{"compound": "orthorhombic InNa3P2", "space_group": "Ibam, no. 72", "system": "-2% (001) biaxial strain", "method": "DSH", "theoretical lowest direct band-gap energy E_dir [eV]": 1.848, "expt.": "unstrained InNa3P2 (P21/c): band gap 1.37 eV (powder, UV-Vis reflectance)"}